Computed values

DFT-PBE run on PtNi3Si4 in Pm, -1.5% biaxial strain in the (001) plane, other dimensions held finished: calculated VBM–CBM gap = 0.0 eV
DFT-PBEsol run on Ga2Zn4O7 in P6_3/mmc, +1.5% uniaxial strain along [11-20] finished: calculated VBM–CBM gap = 0.9 eV
HSE06@PBE run on AlGa3As4 in Pm, -1% biaxial strain in the (001) plane finished: calculated VBM–CBM gap = 1.5 eV [experiment: Ga0.75Al0.25As (alloy, F-43m): band gap 1.81 eV (film, 300 K, direct, reflectivity)]
DFT-r2SCAN run on Ga3P2As in P3m1 finished: calculated VBM–CBM gap = 1.7 eV
RPBE run on SnGe3Se4 in C2/m, +1% biaxial strain in the (001) plane, other dimensions held finished: calculated VBM–CBM gap = 0.0 eV
optB88-vdW run on infinite-layer FeSrO2 in P4/mmm, spins ferromagnetic finished: calculated VBM–CBM gap = 0.0 eV
DFT (LDA) run on Pb2SeTe in P4/mmm, at 1.5 GPa finished: calculated VBM–CBM gap = 0.0 eV [experiment: PbSe0.5Te0.5 (alloy, Fm-3m) at ambient pressure: band gap 0.3 eV (300 K, optical gap)]
HSE06@PBE run on GeBi2SeTe3, 2D sheet finished: calculated VBM–CBM gap = 0.5 eV
DFT-PBEsol run on 4H-Ag in P6_3/mmc, +1.2% biaxial strain in the (0001) plane finished: calculated VBM–CBM gap = 0.0 eV [experiment: unstrained Ag (phase not stated): band gap 0 eV (a metal, no gap)]
DFT-PBEsol run on TiNbPbSrO6 in I-4 finished: calculated VBM–CBM gap = 0.0 eV
TASK run on cuprite Cu2O, +1.5% biaxial strain in the (001) plane finished: calculated VBM–CBM gap = 0.9 eV [experiment: unstrained Cu2O (Pn-3m): band gap 2.0 eV (bulk)]
DFT-PBE run on ZrHfSrBaO6 in P2/m, at 2 GPa finished: calculated VBM–CBM gap = 3.4 eV